Computed values

r2SCAN run on WFeB (space group #62) finished: formation energy = -0.30 eV/atom
r2SCAN run on KAgZrS3 (space group P21/m) finished: bulk elastic modulus = 36 GPa
PBEsol run on Y5Al2O2 (space group #74) finished: shear modulus G = 33 GPa, Young's modulus (Y) = 87 GPa
HSE06, as a correction to r²SCAN+rVV10 run on pyroxene-type BiGaO3 (0 0 1) finished: ionization energy I from DFT-HSE06 = 7.06 eV, HSE06 electron affinity = 3.93 eV
r2SCAN run on KSn2Se4 (space group #8) finished: formation energy = -0.71 eV/atom
the study of doping limits (r²SCAN, against HSE06's band edges) run on monoclinic Ba2BiTaO6 finished: p-type pinning energy relative to the VBM = 0.54 eV
r2SCAN run on Cr3GeN (space group P-421m) finished: formation energy = -0.32 eV/atom
HSE06 run on orthorhombic AgGaS2 finished: calculated minimum vertical gap between the valence and conduction bands = 2.38 eV, calculated band gap including spin-orbit coupling = 2.37 eV [experiment: AgGaS2 (Pna21): band gap 2.7 eV (nanostructure, 295 K, optical absorption)]
r2SCAN run on Fe3Co4Si (space group #166), elements: metals finished: minimum site-exchange energy of two unlike atoms = 0.03 eV
r²SCAN+rVV10 run on gamma-GeTe (space group #62) finished: shear modulus G = 32 GPa, Young's modulus (Y) = 70 GPa [experiment: GeTe (R3m): shear modulus 20 GPa (resonant ultrasound spectroscopy at room temperature), Young's modulus 50.9 GPa (resonant ultrasound spectroscopy at room temperature)]
r²SCAN+rVV10 run on Sb2Se2S (space group R3m), (01-18) surface finished: surface energy γ = 0.28 J/m^2
a hybrid's calculation of manganese's light (HSE06 ΔSCF on r²SCAN+U's structure, scaled to measurement) run on LiMgF3 (space group #161) finished: photon energy of Mn(II) emission = 2.113 eV